| Formula | Space group | Case | Theory | Remark | Result | observed |
|---|---|---|---|---|---|---|
| Zr2TiCo3Cu6 | #69 | - | r2SCAN+rVV10 | - | near-Fermi-level density of states (DOS, window half-width ≈ 0.4 eV) 0.375 states/eV per atom | - |
| BeCd2Se2Te | #156 | - | PBEsol | - | θ_D^el 214.6 K | - |
| Pt2Ni | #71 | spin-unpolarized | r2SCAN-L | doubtful: it includes the strain energy of another functional's geometry | energy with respect to the ferromagnetically initialized state 85.35 meV per Ni atom | - |
| K2Hg2STeSe | #8 | - | PBEsol | - | calculated band-gap energy 0.52 eV | - |
| LaPtAlGe | #63 | - | r2SCAN | - | enthalpy of formation -1.15 eV per atom | - |
| MgCuAlTe3 | #8 | - | WC | - | calculated band-gap energy 0.92 eV | - |
| In2Ga3Al2P7 | #160 | - | HSE06 | - | V/N 21.8 Å³ per atom | - |
| LiSr2AgO4 | P4/mmm | - | LDA | - | conduction-band effective mass 1.11 m_0 | - |
| chalcopyrite silver aluminum telluride | - | - | HSEsol | - | calculated minimum direct band gap 1.975 eV | band gap 2.27 eV |
| VSe5 | #63 | FM ordering | HSE06+D3(BJ) | - | net magnetic moment μ 0.16 μB per atom | - |
| PdB | I41/amd | - | r2SCAN | - | V/N 10.6 Å³ per atom | - |
| SrInAlSe4 | #125 | - | HSE06 | - | ρ 4.468 g/cm^3; avg. NN distance r_NN 2.558 Å; unit-cell parameter a 7.854 Å; unit-cell parameter c 6.572 Å; ⟨d⟩ from the In site to its 4 NNs 2.601 Å | - |
| RuCo3Al4 | P4/mmm | - | WC | - | calculated band-gap energy 0.00 eV | - |
| C30H12O4 | #2 | external pressure of 2 GPa | HSE06+D3 | - | unit-cell parameter a 8.707 Å; b lattice parameter 9.183 Å; unit-cell parameter c 11.53 Å; ρ 1.798 g/cm^3; avg. NN distance r_NN 1.210 Å; minimum first-shell distance around H 1.075 Å | C30H12O4 (P-1): a = 9.009, b = 9.437, c = 12.056 Å (single crystal, 298 K, synchrotron single-crystal X-ray diffraction, on the paper's own axes) |
| CuGaSb | #107 | - | r2SCAN+SOC | - | near-Fermi-level density of states (DOS, window half-width ≈ 0.2 eV) 0.377 states/eV per atom; average Fermi velocity 9.296 10⁵ m/s | - |
| NbNiSi | Pnma | - | r2SCAN | - | calculated band-gap energy 0.00 eV | - |